When Pt2Co3Si10 (I4/mmm, tetragonal) (under biaxial strain of -1% in the (100) plane) is calculated with PET-OMat-S (machine-learned potential), the volume is 14 Å³ per atom. When Ga2S2Se (Imm2, orthorhombic) (under biaxial strain of +2.4% in the (100) plane) is calculated with PET-MAD-S 1.6 (machine-learned potential), the lowest optical phonon at the zone centre (negative if imaginary) is 53.28 cm⁻¹. We ran DFT (PBEsol) on Ag3Li3I5Br (P3m1, trigonal) and found that its mean electron mass is 0.43 electron masses. We ran DFT (LDA) on MgSnGe2As4 (Cm) and found that its volume is 24 Å³ per atom. When Zn3GeO4 (Cm, monoclinic) is calculated with rev-vdW-DF2 (remark: doubtful: it relaxed to a cell whose proportions differ from the given one's by over 8%), the hole mass (harmonic mean over directions) is 5.128 m_e. We ran DFT (LDA) on B2 AlPt (Pm-3m, cubic) (under biaxial strain of -0.75% in the (001) plane) and found that its calculated band gap is 0.0 eV. Experimentally, unstrained AlPt (cubic chiral B20 (FeSi type), P213) has a band gap of 0 eV (metallic, no gap). We ran DFT (PBE) on PtHfSi (F-43m, cubic) (under biaxial strain of +2% in the (110) plane) and found that its volume is 19 Å³ per atom. When unstrained PtHfSi (Pnma) is measured, the volume is 15.91 Å³/atom (diffraction). We ran PBE+D3(BJ) on SbSBr (Pnma, orthorhombic) (under biaxial strain of +0.75% in the (001) plane) and found that its longest distance from Sb to its first shell of neighbours is 2.940 Å and its strain normal to the (001) plane is -0.749 %. When Cd3SSeTe (P3m1, trigonal) is calculated with DFT (PBE), the volume is 31 Å³ per atom. We ran DFT (PBEsol) on α-quartz SiO2 (P3221, trigonal) (under biaxial strain of +1.2% in the (0001) plane) and found that its mean electron mass is 0.50 electron masses. In experiments on SiO2 (amorphous), the electron mass is 0.5 m_e (film, tunnelling effective mass, thermally grown thin oxide, Fowler-Nordheim tunnelling). When W3MoS2Se6 (Pm) is calculated with PBE+D3(BJ), the volume is 19 Å³ per atom. When 1T-SnS2 (under biaxial strain of +0.5% in the (0001) plane) is calculated with PBE+D3(BJ), the strain normal to the (0001) plane is -0.477 %.